First-principles data

At the DFT-r2SCAN level, ZrVC2 in P4/mmm, #123 shows a N(E) within ~0.2 eV of EF of 0.457 states/eV per atom and a Fermi velocity averaged over the Fermi surface of 4.255 10⁵ m/s. At the DFT-PBE level, cubic SrRuO3 in Pm-3m (remark: doubtful) shows a N(E) within ~0.2 eV of EF of 0.331 states/eV per atom and a spin polarisation near the Fermi level of -24.56 %. According to DFT (LDA), Cr2PI in Pmn21, #31 (uniaxial strain ε = +2% along [001]) has a N(E) within ~0.2 eV of EF of 0.664 states/eV per atom and a maximum atom-resolved spin moment of 3.419 Bohr magnetons. At the DFT (LDA) level, SnSTe in P-6m2, #187 shows a N(E) within ~0.2 eV of EF of 0.442 states/eV per atom. According to DFT-PBEsol, VHfCN in R3m (-1% biaxial strain in the (0001) plane) has a N(E) within ~0.2 eV of EF of 0.416 states/eV per atom, a Fermi velocity averaged over the Fermi surface of 4.228 10⁵ m/s, a total energy per atom referenced to zero strain of 3.781 meV atom⁻¹ and a mean in-plane normal stress in the tension-positive convention of -5.977 GPa. According to WC, zinc tin arsenide in R3m, #160 has a N(E) within ~0.2 eV of EF of 0.073 states/eV per atom. At the DFT-PBEsol level, LaGe3 in Pm-3m, #221 shows a N(E) within ~0.2 eV of EF of 0.584 states/eV per atom, a Hill shear modulus of 45.99 GPa, an isotropic Young's modulus in the Voigt–Reuss–Hill (VRH) scheme of 115.3 GPa, an elastic stiffness c11 of 125.9 GPa, an elastic stiffness c12 of 54.19 GPa and an elastic stiffness c44 of 54.31 GPa. According to DFT-r2SCAN, TaTiN2 in Cm, #8 has a N(E) within ~0.2 eV of EF of 0.550 states/eV per atom. At the DFT-r2SCAN level, Ta in Im-3m shows a N(E) within ~0.2 eV of EF of 1.266 states/eV per atom and a Fermi velocity averaged over the Fermi surface of 6.121 10⁵ m/s. At the revPBE level, TaNb3As2P2 in Cm (-2% biaxial strain in the (001) plane) shows a N(E) within ~0.2 eV of EF of 0.163 states/eV per atom. According to DFT-PBEsol, CuGaCd in Pmmm, #47 has a N(E) within ~0.2 eV of EF of 0.311 states/eV per atom and a Fermi velocity averaged over the Fermi surface of 10.47 10⁵ m/s. At the DFT-r2SCAN level, ordered W0.25Mo0.75N in P-6m2, #187 ((0001) plane strained biaxially by +3%) shows a N(E) within ~0.2 eV of EF of 0.378 states/eV per atom, a total energy per atom referenced to zero strain of 38.70 meV atom⁻¹ and a mean in-plane normal stress in the tension-positive convention of 19.39 GPa. According to DFT-r2SCAN, Hf5C2Ge2Sn in R3m, #160 has a N(E) within ~0.2 eV of EF of 0.442 states/eV per atom. According to DFT-r2SCAN, Ti2AlC MAX phase in P63/mmc, #194 has a N(E) within ~0.2 eV of EF of 0.329 states/eV per atom. At the optB88-vdW level, NbPtSe4 in P2/m (at 1 GPa) shows a N(E) within ~0.2 eV of EF of 0.619 states/eV per atom. At the DFT-PBEsol level, Zr3NbC4 in R-3m shows a N(E) within ~0.2 eV of EF of 0.270 states/eV per atom. Experimentally, Ir (Fm-3m) has a product of resistivity and mean free path of 3.8 10⁻¹⁶ Ω m² (film, 295 K, by Fuchs' model, Fuchs-Sondheimer fit of resistivity against thickness). At the PW91+SOC level, fcc Ir in Fm-3m shows a N(E) within ~0.2 eV of EF of 0.967 states/eV per atom, a Fermi velocity averaged over the Fermi surface of 7.027 10⁵ m/s, a free-carrier plasma energy averaged over all directions of 9.743 eV and an orientationally averaged ρλ figure of merit of 3.941 10⁻¹⁶ Ω m². At the WC level, a 2D sheet of niobium diselenide (biaxially strained in plane by -1.2%) shows a N(E) within ~0.2 eV of EF of 0.865 states/eV per atom. According to PBE+SOC, CdSiSb2 in P4/mmm, #123 (cell parameters taken from ZnSiSb2) has a N(E) within ~0.2 eV of EF of 0.480 states/eV per atom. At the PBE+D3(BJ) level, Zr2TiSSe5 in Cm (at 1 GPa) shows a N(E) within ~0.2 eV of EF of 0.161 states/eV per atom. As measured, unstrained ScRu (B2, Pm-3m) has a Young's modulus of 155 GPa. According to RPBE, ScRu in Pm-3m, #221 (cell parameters taken from ScPt) has a N(E) within ~0.2 eV of EF of 1.110 states/eV per atom, a Fermi velocity averaged over the Fermi surface of 4.436 10⁵ m/s, a Hill shear modulus of 38.29 GPa, an isotropic Young's modulus in the Voigt–Reuss–Hill (VRH) scheme of 100.9 GPa, an elastic stiffness c11 of 168.6 GPa and an elastic stiffness c12 of 53.63 GPa. According to DFT-PBEsol, NbTiV2Si4 in Pmmm (+2% biaxial strain in the (010) plane) has a N(E) within ~0.2 eV of EF of 0.739 states/eV per atom and a mean in-plane normal stress in the tension-positive convention of 5.525 GPa. According to DFT-PBEsol, Pd2GeSi in P21 (+1.6% biaxial strain in the (001) plane) has a N(E) within ~0.2 eV of EF of 0.319 states/eV per atom, a total energy per atom referenced to zero strain of 2.387 meV atom⁻¹ and a mean in-plane normal stress in the tension-positive convention of 1.665 GPa. According to DFT-PBE, gallium arsenide in P63/mmc, #194 has a N(E) within ~0.2 eV of EF of 0.454 states/eV per atom, a Fermi velocity averaged over the Fermi surface of 8.136 10⁵ m/s and a total energy per atom referenced to the zinc-blende (B3) structure of 353.0 meV atom⁻¹. As measured, Rh (Fm-3m) has a shear modulus of 154.2 GPa, a Young's modulus of 378.93 GPa (polycrystal, 298 K), a C11 of 412.6 GPa (single crystal, 300 K) and a C12 of 194 GPa (single crystal). According to DFT-r2SCAN, Rh in Fm-3m has a N(E) within ~0.2 eV of EF of 1.247 states/eV per atom, a Fermi velocity averaged over the Fermi surface of 6.344 10⁵ m/s, a Hill shear modulus of 164.3 GPa, an isotropic Young's modulus in the Voigt–Reuss–Hill (VRH) scheme of 412.8 GPa, an elastic stiffness c11 of 449.2 GPa and an elastic stiffness c12 of 199.3 GPa. At the PBE+D3(BJ) level, TiReSe4 in P-6m2 shows a N(E) within ~0.2 eV of EF of 0.643 states/eV per atom, a spin polarisation near the Fermi level of 25.25 % and a maximum atom-resolved spin moment of 0.410 Bohr magnetons. At the DFT (LDA) level, ordered WS1.5Se0.5 in P3m1, #156 (remark: doubtful) shows a N(E) within ~0.2 eV of EF of 0.337 states/eV per atom. At the DFT-r2SCAN level, ordered Sn0.125Ge0.625Si0.25 in P3m1, #156 shows a N(E) within ~0.2 eV of EF of 0.055 states/eV per atom. According to vdW-DF, SnHgSeTe in Pm, #6 ((100) plane strained biaxially by -0.8%) (remark: doubtful: the k-mesh, or the interpolation on it, may be too coarse) has a N(E) within ~0.2 eV of EF of 0.351 states/eV per atom. At the DFT (LDA) level, ScGe2TaS6 in Fm-3m, #225 shows a N(E) within ~0.2 eV of EF of 0.387 states/eV per atom. At the DFT-PBEsol level, Ir2Co3Al5 in P-6m2, #187 shows a N(E) within ~0.2 eV of EF of 1.111 states/eV per atom, a spin polarisation near the Fermi level of -0.68 % and a maximum atom-resolved spin moment of 1.083 Bohr magnetons. According to DFT-PBEsol, SrHfZn2 in P4/mmm, #123 has a N(E) within ~0.2 eV of EF of 0.614 states/eV per atom.